Computed values

1. Sr₃Au₂Ge₂, (001) thin film, film thickness ~14 Å, plane indexed on the ordered lattice: r2SCAN computed band gap 0.00 eV
2. Sn₄Te₃Se (Pm-3m): mBEEF volume 30.7 Å³ per atom
3. Ba₃Mg₂Al₇ (C2/m), Cd_Mg center, 1/6 substitution: r2SCAN substitution energy -0.11 eV
4. In5Al2P7 (P1), Si substituting for In (site 2 of 5), 1 in 10: r²SCAN+D3(BJ)-ATM computed widest gap near the Fermi level 1.711 eV, computed gap between filled and empty levels 0.000 eV
5. HfTi2Ga2 (P4/mbm), (100) surface, 3.6 Å film: PBEsol+DMFT largest lasting moment of a d shell in the paramagnet 0.381 μB, largest instantaneous moment of a d shell 1.712 μB, mass enhancement of the quasiparticles 1.224
6. LiBa₃SrBi₃O₁₂ (R-3m): MACE-MPA-0+D3(BJ) (machine-learned potential) highest zone-centre vibration of the computed cell 688.0 cm⁻¹
7. In₂AsSb(1 0 0) surface (P4/nmm), film 5.7 angstroms in thickness: mBEEF (remark: doubtful: it includes the strain energy of another functional's geometry) surface energy 0.23 J/m²
8. Nb₅Si₄ (P6₃/mcm), Bᵢ[0] center, 36-atom host supercell, Nb-rich regime: r²SCAN+SOC (remark: doubtful: it includes the strain energy of another functional's geometry) formation energy 2.06 eV
9. Ag10In3SnSb2 (Pm), neutral In-on-Ag antisite (site 3 of 10), 32-atom cell, from the pure elements: PBEsol formation energy 0.35 eV
10. RbO4Br (Pnma), neutral Br vacancy, 48-atom cell: vdW-DF-C09 (remark: doubtful) computed widest gap near the Fermi level 1.862 eV
11. Cr₄VTe₈ (P-3m1), As_Te center (4-fold site), 1/16 substitution: r2SCAN (remark: doubtful: it includes the strain energy of another functional's geometry) substitution energy 0.92 eV
12. HfZrTi₂Se₈ (C2/m): HSE06+D3(BJ) computed smallest direct gap 0.412 eV
13. Zr₃TiSeTe₇ (P3m1), Se_Te[0] center (site 7 of 7), 36-atom supercell, referenced to the pure elements: rVV10 formation energy -0.43 eV
14. MgCd₃Zn₂Te₂S₄ (Cm): LDA (remark: doubtful: it includes the strain energy of another functional's geometry) formation energy -0.69 eV per atom
15. CsPbI₃ (Cmcm), V_Cs[0] center, 30-atom host supercell: HSE06 (remark: doubtful: a missing or small moment may come from starting with too little spin, or none) computed widest gap near the Fermi level 2.906 eV, computed gap between filled and empty levels 0.000 eV
16. Cd₃Zn₃Te₄Se₂ (Cm): GW (G0W0@PBE) computed band gap 1.03 eV
17. Fe₂Pd₆Ag, (001) thin film, film thickness ~8 Å, plane indexed on the ordered lattice: PBEsol density of states within about 0.2 eV of the Fermi level 0.737 states/eV per atom, spin polarisation near the Fermi level -58.95 %, largest spin moment on one atom 3.393 μB
18. TiPt₉Pd₂ (P4/mmm), Cd_Pd center, 1/4 substitution: HSE06 substitution energy -0.92 eV
19. TaPd₂ (Immm), Ag_Ta center, 1/9 substitution: r2SCAN lattice constant a 2.898 Å, lattice constant b 3.802 Å, lattice constant c 8.468 Å, mean distance from the doped site to its 12 nearest neighbours 2.813 Å, change in volume per atom 0.104 %
20. Nb₅Se₂ (I4/mmm), two-dimensional structure, 2 ML: r²SCAN+D3(BJ) cleavage energy 0.73 J/m²
21. Mn₂Pd₄InSn (R-3m), V_In[0] center, 32-atom host supercell: HSE06 (remark: doubtful) net spin moment of the cell 36.81 μB
22. spinel ZnSc₂Se₄: mBJ computed band gap 1.07 eV; vs measured: band gap 1.33 eV (powder, band-to-band photoluminescence peak)
23. Ga₅AlAsSb₅ (Pm), B_Ga center (site 5 of 5), 1/20 substitution: HSE06 substitution energy 2.39 eV
24. hexagonal Cr₂N(10-10) surface, film 8.2 angstroms in thickness: HSE06 (remark: doubtful: it includes the strain energy of another functional's geometry) surface energy 2.35 J/m²